First-principles data

[rev-vdW-DF2] (100) orthorhombic C1 Hf3 Sb1 surface [Cmcm, #63], 7.0 Å film: work function = 3.55 eV
[SevenNet-0 (machine-learned potential)] Ba3AuAg3 [C2/m]: bulk modulus = 26 GPa
[PBEsol] (11-20) rhombohedral Ca1 Sb2 Ti1 surface [R3m, #160], 4.0 Å film: surface energy = 0.68 J/m2
[PBEsol+DMFT] monoclinic Cr1 Hf1 N3 Nb1 [C2/m, #12] (remark: not the ground state): largest lasting moment of a d shell in the paramagnet = 2.220 μB, largest instantaneous moment of a d shell = 2.683 μB
[PBEsol] orthorhombic Ge1 Si1 Ti1 [Fdd2, #43]: density of states within about 0.4 eV of the Fermi level = 0.360 states/eV per atom, energy of mixing from TiSi2 and TiGe2 in the Fddd structure = 22.66 meV/atom
[SevenNet-0 (machine-learned potential)] MnPd8 [I4/mmm] (remark: without LO-TO splitting): top optical phonon = 162 cm-1
[r2SCAN] CsCuF3 [P4/mbm]: largest spin moment on one atom = 0.772 μB
[LDA] tetragonal Fe1 Ge1 K2 Te4 [I-42m, #121]: largest spin moment on one atom = 3.460 μB
[optPBE-vdW] Ga3B2NP4 [R3m], (11-20) surface, 3.4 Å film: electron affinity = 3.97 eV
[r2SCAN+rVV10] trigonal Mo3 Nb1 S2 Se6 [P3m1, #156], V_S^0 (site 1 of 2), 36-atom cell: mean outward shift of the defect site's first shell of neighbours = 0.058 Å, largest shift of a host atom = 0.151 Å
[PBEsol] (11-20) hexagonal K1 Sb1 Zn1 surface [P6_3/mmc, #194], 4.5 Å film: surface energy = 0.46 J/m2
[r2SCAN+rVV10] monoclinic Ag1 C1 N1 O1 [P2_1/m, #11], Sb_O, 1 in 8: net spin moment of the cell = 1 μB
[PBEsol] Mg2AgGaS4 [I-42m], (100) surface, 8.5 Å film: surface energy = 0.89 J/m2
[r2SCAN] tetragonal Au1 Pd1 Si2 Sr1 [I-4m2, #119], Ge_Si, 1 in 10: substitution energy = 0.02 eV
[MACE-MPA-0 (machine-learned potential)] (100) orthorhombic Ba2 Cu1 O3 surface [Immm, #71], 5.6 Å film: surface energy = 1.20 J/m2
[PET-OMat-S (machine-learned potential)] AlB2-type chromium diboride: energy of formation = -0.34 eV/atom; vs experimental value: formation enthalpy = -119.4 kJ/mol (298 K, solute-solvent drop calorimetry)
[PET-OMat-S (machine-learned potential)] thortveitite (Sc₂Si₂O₇), substitutional sodium on the scandium site, 1 in every 6 substituted: substitution energy = 8.25 eV
[r2SCAN+D3(BJ)-ATM] orthorhombic B6 C1 Li1 [Amm2, #38], Mg_Li, 1 in 8: calculated widest gap near the Fermi level = 1.267 eV, calculated gap between filled and empty levels = 0.000 eV
[HSE06] (10-10) hexagonal Be2 Re1 surface [P6_3/mmc, #194], 11.3 Å film: work function = 4.62 eV
[HSE06] orthorhombic Fr2 Mg1 S1 Se1 [Ima2, #46]: mean distance from Se to its 2 nearest neighbours = 2.616 Å
[PBEsol] orthorhombic Hf1 P1 V2 [Cmcm, #63], v_P^0, 24-atom cell: density of states within about 0.4 eV of the Fermi level = 0.770 states/eV per atom
[LDA] tetragonal Al1 Ca1 Si1 Zn2 [I-4m2, #119], Zn_Si^0, 25-atom cell, from the pure elements (remark: doubtful: it includes the strain energy of another functional's geometry): defect formation energy = -0.10 eV
[PET-MAD-S 1.6 (machine-learned potential)] HfTi2C [Cmmm], (100) surface, 9.2 Å film: surface energy = 2.10 J/m2
[r2SCAN] rhombohedral Al4 Ge2 Ni1 Y1 [R-3m, #166]: volume = 18.4 Å³/atom
[PET-OMat-S (machine-learned potential)] LaMn2SiN [Cmcm] (remark: not the ground state; without LO-TO splitting): top optical phonon = 609 cm-1
[r2SCAN] monoclinic In2 N6 Sc3 Y1 [C2, #5], V_Sc^0 (site 2 of 3), 36-atom cell, from the pure elements: defect formation energy = 9.55 eV
[SOGGA] tetragonal Mg6 Ti1 Y1 [P4/mmm, #123], Y_Mg^0 (site 2 of 2), 32-atom cell, from the pure elements (remark: doubtful: it includes the strain energy of another functional's geometry): defect formation energy = -0.02 eV
[PBEsol] (0001) Ni3Sn-type UPt3 surface, 7.4 Å film: mean distance to the nearest neighbour = 2.817 Å, distance between the film's outermost nuclei = 4.870 Å, shortest distance between two atoms = 2.803 Å
[r2SCAN] (11-20) rhombohedral Hg2 Se1 Te4 Zn3 surface [R3m, #160], 4.4 Å film: calculated smallest direct gap = 2.059 eV
[HSE06] tetragonal Cr1 O8 Rb3 [I-42m, #121]: lattice constant a = 7.005 Å, lattice constant c = 7.954 Å; vs experimental value: a = 6.982 Å (powder X-ray diffraction)
[PBEsol] orthorhombic As1 Co2 Sc5 [Fmmm, #69]: density of states within about 0.4 eV of the Fermi level = 1.021 states/eV per atom
[r2SCAN] monoclinic Ge8 Ir1 Ni2 Pt1 Zr4 [Cm, #8] (remark: doubtful: it includes the strain energy of another functional's geometry): energy of formation = -0.48 eV/atom